Computed values

compound  symmetry  system  method  remark  result  expt.
PdBiTe  P213  -  r2SCAN+rVV10  -  density of states within about 0.4 eV of the Fermi level 0.425 states/eV per atom  -
rhombohedral ZrTaCoNi3  R3m  -  LDA  doubtful: the average over energy may be far from the value at the Fermi level itself, and can even change the other way  density of states within about 0.4 eV of the Fermi level 1.143 states/eV per atom  -
tetragonal Ir2PdGa3  P4/mmm  -  HSE  -  density of states within about 0.2 eV of the Fermi level 0.175 states/eV per atom  -
MoRh  P4/mmm  (110) surface, 7.7 Å film  PET-OMat-S (machine-learned potential)  -  surface energy 2.69 J/m2  -
monoclinic Sr2LuBiO6  P21/c  (010) facet, 11.9 Å film  HSE  -  calculated band gap 2.50 eV  -
ZrPd3  I4/mmm  (100) surface, 7.9 Å film  HSE  -  calculated band gap 0.00 eV  -
orthorhombic trinickel boride (Ni3B)  Cmcm  (100) facet, 5.4 Å film  LDA  -  density of states within about 0.2 eV of the Fermi level 0.950 states/eV per atom  -
orthorhombic BaCu3O4  Cmmm  -  mBEEF  -  largest spin moment on one atom 0.555 μB  -
FePt2  -  (10-10) film, about 13 Å thick  LDA  -  magnetic moment 1.28 μB/atom  -
tetragonal ordered Cs0.5Li0.5Cl  P4/nmm  (001) facet, 9.4 Å film  MS2  -  calculated smallest direct gap 5.595 eV  -
PtS2  -  neutral Pt-on-S antisite in a sheet, 36-atom cell  GGA-PBEsol  doubtful  electron affinity 4.46 eV  -
HfZrS2Se2  C2/m  -  HSE06+D3(BJ)  -  calculated smallest direct gap 1.486 eV; hole mass (harmonic mean over directions) 0.670 m_e  -
γ-salt of tartar  -  neutral point defect V_C, 24-atom cell, from the pure elements  HSE  doubtful: it includes the strain energy of another functional's geometry  formation energy 6.98 eV  -
ThCr2Si2-type SrCo2Si2  I4/mmm  -  GGA-PBEsol  -  formation energy -0.58 eV/atom  -
hexagonal ScRuGa  P-62m  neutral point defect V_Sc, 27-atom cell, from the pure elements  r2SCAN+SOC  doubtful: it includes the strain energy of another functional's geometry  formation energy 3.53 eV  -
trigonal Ni2Ga2Al  P-3m1  -  HSE  -  density of states within about 0.2 eV of the Fermi level 0.213 states/eV per atom  -
monoclinic HfTa2Se6  C2/m  sheet, 1 layer  r²SCAN  doubtful: it includes the strain energy of another functional's geometry  formation energy -1.08 eV/atom  -
Mo2S2SeTe  Pm  -  HSE06+D3(BJ)  -  calculated band gap 1.18 eV  -
triclinic ordered Ga0.5Al0.5As  P1  neutral point defect Kr_i, 24-atom cell, from the pure elements  PET-OMat-S (machine-learned potential)  -  formation energy 5.11 eV  -
tetragonal AgZn2InS4  I-42m  -  HSE  -  calculated widest gap near the Fermi level 2.179 eV; calculated gap between filled and empty levels 2.179 eV  Ag0.5In0.5ZnS2 (alloy): optical gap 1.95 eV (solid solution of ZnS and AgInS2)
orthorhombic ordered Cd0.2Zn0.8Se0.8Te0.2  Imm2  (100) facet, 8.2 Å film  HSE  -  ionization potential 5.98 eV  -
orthorhombic Rb2PtTe2  Immm  (100) facet, 6.0 Å film  r²SCAN  -  surface energy 0.66 J/m2  -
tetragonal Ti2In3  P4/m  -  WC  -  density of states within about 0.4 eV of the Fermi level 0.695 states/eV per atom  -
B2 cobalt monoaluminide  Pm-3m  -  GGA-PBEsol  -  bulk modulus 194 GPa  bulk modulus 162 GPa